Simulation summary

- cubic magnesium germanide, neutral vacant Ge site (Va_Ge), supercell size: 24 atoms, chemical potential limit: Mg-rich: PBE+D3(BJ) (remark: doubtful: it includes the strain energy of another functional's geometry) formation enthalpy 1.7 eV
- CdMgZn2S2Se2 (P2): PBE+D3(BJ) (remark: doubtful: it includes the strain energy of another functional's geometry) mixing enthalpy with respect to Cmm2 CdZn3S2Se2 and Cmm2 CdMg3S2Se2 5.303 meV atom⁻¹
- Cs2SnBr2I4 (I4/mmm), (101) slab, t_film = 6.8 Å: HSE06@PBE calculated E_g^dir 1.601 eV [experimental value: Cs2SnBr2I4 (alloy, Fm-3m): band gap = 1.4 eV (film, from diffuse reflectance spectra)]
- hafnium tantalum niobium nitride HfTaNb4N6 (Amm2), neutral vacant Nb site (Va_Nb) (site 2 of 4), calculated in a cell of 24 atoms: r²SCAN average DOS within approximately ±0.4 eV of the Fermi level 0.266 states/eV per atom
- ordered In0.75Ga0.25Se (P3m1), Sb replacing Se (Sb_Se) (site 4 of 4), -2% equibiaxial strain parallel to (0001), Sb doping level 25%: PBE+D3(BJ) length of lattice vector a 3.883 Å, c lattice constant 17.25 Å, ⟨d⟩ from the doped site to its 3 NNs 2.908 Å, per-atom volume change ΔV/V_0 3.106 %
- SrCuP (P63/mmc), S substituting for P, 1 in 8: revPBE (remark: doubtful: it includes the strain energy of another functional's geometry) substitutional energy -0.2 eV
- TiGeSi (Imm2), Al replacing Ge (Al_Ge), 11.1% Al doping: r²SCAN length of lattice vector a 3.026 Å, cell length b 3.468 Å, c lattice constant 8.587 Å, ⟨d⟩ from the doped site to its 12 NNs 2.772 Å, per-atom volume change ΔV/V_0 0.237 %
- WC-type niobium nitride, neutral interstitial N (N_i), calculated in a cell of 36 atoms: r2SCAN+rVV10 average DOS within approximately ±0.4 eV of the Fermi level 0.158 states/eV per atom